Computed values

We ran PBEsol on TiGaAl in P4/nmm (remark: without LO-TO splitting) and found that its highest optical phonon frequency at Γ is 372 cm^-1. When NaLi2Ac3Sb3H3 in R3 is calculated with AK13, the effective mass of electrons is 0.34 m_e. When LuBrI2 in P2_1/m (ε_biax = +0.75% in the (010) plane) is calculated with HSE06+D3(BJ), the calculated VBM–CBM gap is 3.32 eV. We ran r2SCAN+D3(BJ) on TaSe2H in R3m and found that its harmonic average of the effective mass of holes over crystal directions is 0.931 m_e. When PdCuBiO in P4/nmm is calculated with WC, the calculated VBM–CBM gap is 0.00 eV. When yttrium oxyselenide in P-3m1 (ε_biax = +1.2% in the (0001) plane) is calculated with r2SCAN, the lattice parameter along the a axis is 3.878 Å, the c lattice constant is 6.748 Å, the crystal density is 5.455 g/cc, the mean nearest-neighbour (NN) spacing is 2.401 Å, the minimum first-shell distance around O is 2.256 Å and the distance from oxygen to the furthest atom in its first coordination sphere is 2.308 Å. When MgPb2S3 in P3m1 is calculated with CAM-B3LYP, the calculated minimum direct band gap is 4.338 eV. When Na2LiSb in F-43m is calculated with PBEsol, the frequency of the lowest Γ-point optical mode (negative values denote imaginary frequencies) is 108.0 cm^-1 and the optical birefringence (extraordinary minus ordinary) is 0.000. When VRuCo2 in P4/mmm is calculated with HSE12s, the Debye temperature from elastic constants is 584.4 K. We ran revM06 on Al3N2P in Imm2 and found that its calculated minimum direct band gap is 2.005 eV. When CdAgBi in P6_3mc is calculated with WC, the density of states within about 0.2 eV of the Fermi energy is 0.402 states/eV per atom. When LaCuIn3 in Fmm2 is calculated with WC, the density of states within about 0.4 eV of the Fermi energy is 0.354 states/eV per atom. When TiPt2In in Fm-3m (lattice parameters set to TiNi2In values) is calculated with PBEsol, the frequency of the lowest Γ-point optical mode (negative values denote imaginary frequencies) is 101.4 cm^-1. When YSc2InN4 in P4/mmm (-1% biaxial strain in the (001) plane) is calculated with mBJ, the calculated minimum direct band gap is 1.585 eV. We ran r2SCAN+SOC on Ta2Ru2IrCo3 in C2/m and found that its cell volume per atom is 13.3 Å³/atom. When TiTaMoAl in Cmm2 is calculated with PBEsol, the calculated VBM–CBM gap is 0.00 eV. When NbCoSi in F-43m is calculated with AM05, the frequency of the lowest Γ-point optical mode (negative values denote imaginary frequencies) is 291.4 cm^-1. When Fe2NiGa in F-43m is calculated with r2SCAN, the density of states within about 0.2 eV of the Fermi energy is 0.480 states/eV per atom, the average Fermi velocity is 4.507 10⁵ m/s, the spin polarization near EF is -22.98 % and the maximum spin magnetic moment on a single atom is 2.871 Bohr magnetons. We ran r2SCAN on Ga3AlO6 in R-3 and found that its static relative permittivity is 13.6. We ran PBEsol on TaIrCu2 in I4/mmm and found that its K0 is 238 GPa. When beta-Ga2O3 in C2/m (at 5 GPa) is calculated with r2SCAN, the distance from gallium to the furthest atom in its first coordination sphere is 2.056 Å and the dilatation ΔV/V is -2.655 %. When stannic sulfide in Pbcn is calculated with PBEsol, the cell volume per atom is 22.1 Å³/atom. When CuAu-ordered GaAlN2 in P-4m2 is calculated with r2SCAN, the calculated minimum direct band gap is 3.360 eV. When NaInPbO4 in I-4 is calculated with PBEsol (remark: without LO-TO splitting), the highest optical phonon frequency at Γ is 628 cm^-1. We ran rev-vdW-DF2 on CaLi2S2 in P-3m1 and found that its cell volume per atom is 18.3 Å³/atom. When NaIrS2 in P-3m1 is calculated with mBEEF, the ΔEf is -0.74 eV per atom. When BaTiV2O8 in C2/m is calculated with SevenNet-l3i5+D3(BJ) (machine-learned potential), the K0 is 48 GPa. When TaNb2Se6H3 in Cm is calculated with SevenNet-0+D3(BJ) (machine-learned potential) (remark: without LO-TO splitting), the highest optical phonon frequency at Γ is 1230 cm^-1. We ran SCAN+rVV10 on titanium(IV) selenide in P4_2/mnm and found that its calculated VBM–CBM gap is 0.00 eV. In the lab, TiSe2 (1T, normal state (1x1x1), P-3m1) shows a band gap of 0.08 eV (300 K, ARPES). We ran GAM on ScAlN2 in R-3m and found that its frequency of the lowest Γ-point optical mode (negative values denote imaginary frequencies) is 176.8 cm^-1. We ran PBEsol on fcc Ir in Fm-3m (+1.6% biaxial strain in the (111) plane, other dimensions held) and found that its phonon-induced electrical resistivity parallel to the basal plane at 300 K is 5.123 μΩ cm, its phonon-limited electrical resistivity ρc at 300 K is 5.177 μΩ cm, its dimensionless electron–phonon coupling λel-ph is 0.440 and its electronic mean free path at T = 300 K is 7.842 nm. In experiments on unstrained Ir (Fm-3m), the resistivity is 5.3 μΩ cm (298 K, near room temperature), the resistivity is 5.3 μΩ cm (293 K) and the electron–phonon coupling constant is 0.34 (by McMillan's formula, inverted McMillan formula from Tc and the Debye temperature). When CdZn4S3Te2 in R3m (ε_biax = +1.5% in the (11-20) plane) is calculated with HSE06, the lattice parameter along the a axis is 4.142 Å, the c lattice constant is 51.18 Å, the crystal density is 4.816 g/cc, the mean nearest-neighbour (NN) spacing is 2.437 Å, the minimum first-shell distance around Zn is 2.348 Å and the distance from zinc to the furthest atom in its first coordination sphere is 2.680 Å.